Computed values

PBEsol predicts that Hf3GeO in Cmcm (ε_[100] = +2.4%, uniaxial) has a density of states within about 0.2 eV of the Fermi energy of 0.366 states/eV per atom, an energy relative to the unstrained structure of 4.685 meV per atom and a uniaxial stress (+ tensile, − compressive) of 3.695 GPa. rev-vdW-DF2 gives fluorine (F) in I4/m (remark: doubtful: two programs disagree under rev-vdW-DF2) an atomic volume of 16.3 Å³ per atom. PBEsol predicts that a two-dimensional (2D) nanosheet of titanium(IV) sulfide (TiS2) (isotropic in-plane strain of +1%) has a density of states within about 0.2 eV of the Fermi energy of 0.204 states/eV per atom, an energy relative to the unstrained structure of 1.947 meV per atom and a mean in-plane stress (σxx + σyy)/2 (negative in compression) of 0.939 N/m. HSE06 gives scheelite-type ScVO4 in I41/a (+0.5% biaxial strain in the (001) plane) a computed min. direct gap of 4.068 eV, an energy relative to the unstrained structure of 0.483 meV per atom and an average of the two in-plane principal stresses (tension taken as positive) of 1.691 GPa. As measured, unstrained ScVO4 (I41/amd) has an optical gap of 3.49 eV (77 K, lowest band of the luminescence excitation spectrum). r2SCAN gives CsCrS2 (cesium chromium sulfide) in Immm a density of states within about 0.2 eV of the Fermi energy of 0.408 states/eV per atom and a spin polarisation near the Fermi level of 100 %. PET-OMat-S (machine-learned potential) predicts that RuAgCo intermetallic in Pmm2 has a lowest q = 0 optical phonon frequency ν_opt (minus sign if imaginary) of 74.46 cm^-1. OFR2 predicts that sulphur (S) in P3_221 has a computed min. direct gap of 2.593 eV. MACE-MPA-0 (machine-learned potential) predicts that Ti4AlC2O in P-6m2 has a C44 of 68.62 GPa, a polycrystalline Poisson's ratio ν (Hill average) of 0.252, a longitudinal sound speed in the polycrystalline material of 7.698 km/s, a transverse elastic wave velocity in the polycrystal of 4.430 km/s and a θD from elastic constants of 641.0 K. r2SCAN predicts that Sn6GeSi5 in P3m1 (+1.5% biaxial strain in the (11-20) plane) has an energy relative to the unstrained structure of 4.454 meV per atom and an average of the two in-plane principal stresses (tension taken as positive) of 1.749 GPa. rMS-RPBEl predicts that Ba3SrGe2O6 in P-3m1 has a hole conductivity effective mass (directional harmonic mean) of 1.047 mₑ. MACE-MPA-0 (machine-learned potential) predicts that GeMg4O5 in I4/mmm (10 GPa) has an atomic volume of 10.1 Å³ per atom. mBJ predicts that RbCrS2O8 in P-3 has a highest spin moment of any atom of 2.734 μ_B. PBEsol predicts that La2Fe17 in R-3m has an atomic volume of 12.9 Å³ per atom. HSE06 gives Mg10N4SeS3 in P1 a θD from elastic constants of 530.7 K. BEEF-vdW gives CaMgSb (calcium magnesium antimonide) in I4/mmm (ε_[001] = -2%, uniaxial) a density of states within about 0.2 eV of the Fermi energy of 0.236 states/eV per atom, an energy relative to the unstrained structure of 2.983 meV per atom and a uniaxial stress (+ tensile, − compressive) of -1.746 GPa. LDA predicts that KInBiH (potassium indium bismuth hydride) in P3m1 has a Voigt–Reuss–Hill shear modulus of 14.68 GPa, a modulus of elasticity (Hill average) of 36.52 GPa, a C11 of 65.32 GPa, a C12 of 22.61 GPa and a C13 of 13.53 GPa. LAK predicts that GeCSi6 in Cmm2 has a computed min. direct gap of 0.341 eV. LDA predicts that CoFCl in P2_1/m (90° spiral magnetic order) has a highest spin moment of any atom of 2.300 μ_B and an energy relative to the state initialized with parallel spins of 74.38 meV per Co atom. SevenNet-0 (machine-learned potential) predicts that Y4Ni4Ga intermetallic in C2/m has a Voigt–Reuss–Hill shear modulus of 14.65 GPa, a modulus of elasticity (Hill average) of 41.54 GPa, a polycrystalline Poisson's ratio ν (Hill average) of 0.418, a longitudinal sound speed in the polycrystalline material of 4.070 km/s, a transverse elastic wave velocity in the polycrystal of 1.529 km/s and a θD from elastic constants of 192.1 K. MS-B86bl predicts that Cr2FeCo9N3 (chromium iron cobalt nitride) in P-3m1 has an E_form of 0.10 eV atom⁻¹. r2SCAN-L gives InGa5AsSb5 in P3m1 (ε_[0001] = +2.4%, uniaxial) an atomic volume of 29.3 Å³ per atom. PET-OMAD-S (machine-learned potential) gives MgAl2B6 (magnesium aluminum boride) in P6/mmm (remark: without LO-TO splitting) a maximum zone-center phonon frequency (no LO-TO splitting) of 918 cm^-1. PET-MAD-S 1.6 (machine-learned potential) gives In2AlN2As in Cm a bulk modulus B of 112 GPa. r2SCAN gives V2MoO8 (vanadium molybdenum oxide) in C2/m (8 GPa) an a-axis lattice constant of 18.93 angstrom, a unit cell dimension b of 3.670 angstrom, a lattice parameter c of 3.786 angstrom, a mass density of 4.113 g/cm^3, a mean nearest-neighbour (NN) spacing of 1.746 angstrom and a shortest Mo–X distance (X in the first shell) of 1.835 angstrom. r2SCAN predicts that Ga2Si2Se7 in C2/m has an atomic volume of 25.7 Å³ per atom. MACE-MPA-0 (machine-learned potential) gives HfAl3C3Si in R3m an E_form of -0.09 eV atom⁻¹. r2SCAN gives Pb5S2SeTe2 in I4mm (biaxial ε∥ = +2.4%, (110) plane) a relative change in the (110) interplanar spacing of -0.611 %. HSE06 predicts that MgBeZn4S6 (magnesium beryllium zinc sulfide) in Cm (ε_[100] = +2%, uniaxial) has an a-axis lattice constant of 6.697 angstrom, a unit cell dimension b of 11.29 angstrom, a lattice parameter c of 6.183 angstrom, a mass density of 3.461 g/cm^3, a mean nearest-neighbour (NN) spacing of 2.260 angstrom and a shortest S–X distance (X in the first shell) of 2.119 angstrom. LAK gives VHfTaO6 (vanadium hafnium tantalum oxide) in P4_2nm a highest spin moment of any atom of 1.835 μ_B. r2SCAN+D3(BJ) gives Hf4ZrS9Se in P3m1 an E_form of -1.85 eV atom⁻¹. r2SCAN+D3(BJ) predicts that ZrSn2Te6 (zirconium tin telluride) in P-3m1 has a bulk modulus B of 27 GPa. LDA gives C6H12Cl2HgN4Te3 in P-1 (remark: doubtful: it includes the strain energy of another functional's geometry) an E_form of -0.18 eV atom⁻¹.